Calculated properties

1. Ba3Tb2P4S16 [Pbcn, No. 60]: HSEsol (remark: 4f levels left out) calculated electronic band gap 3.33 eV
2. monoclinic Sr2CaWO6, geometry: r2SCAN: r2SCAN0 calculated electronic band gap 5.68 eV; vs observed: optical gap 3.6 eV (at room temperature, from the onset of optical absorption)
3. Ag2PdO2 [Immm]: r2SCAN calculated electronic band gap 0.23 eV
4. LiAlSi2O6 [C2/c, No. 15]: SCAN calculated electronic band gap 6.47 eV
5. Ag7AsS6 [P213], on the r2SCAN structure: B3LYP calculated electronic band gap 1.81 eV
6. Cs3Bi2I6Cl3 [P-3m1, No. 164]: r2SCAN0 calculated electronic band gap 3.62 eV; vs observed: optical gap 2.07 eV
7. AsI3 (arsenous iodide) [R-3, No. 148], at the r2SCAN+rVV10 geometry: QSGW with the vertex calculated electronic band gap 3.16 eV; vs observed: band gap 2.54 eV (single crystal, linear extrapolation to 0 K)
8. CdI2-type titanium(II) chloride: PBE0 calculated electronic band gap 3.46 eV
9. monoclinic CuMnO2, DFT+U geometry obtained with the r2SCAN functional: HISS calculated electronic band gap 2.56 eV
10. Tl2CeP2S7 [P21/c, No. 14]: MS2 calculated electronic band gap 1.02 eV
11. CsErZnTe3 [Cmcm]: HSE06 (remark: 4f levels left out) calculated electronic band gap 2.16 eV; vs observed: band gap 2.12 eV (orthorhombic, approximate)
12. spinel manganous ferrite [Fd-3m, No. 227]: B3LYP calculated electronic band gap 1.59 eV; vs observed: MnFe2O4 (Fd-3m): band gap 1.5 eV (nanostructure, 6 nm, diffuse reflectance)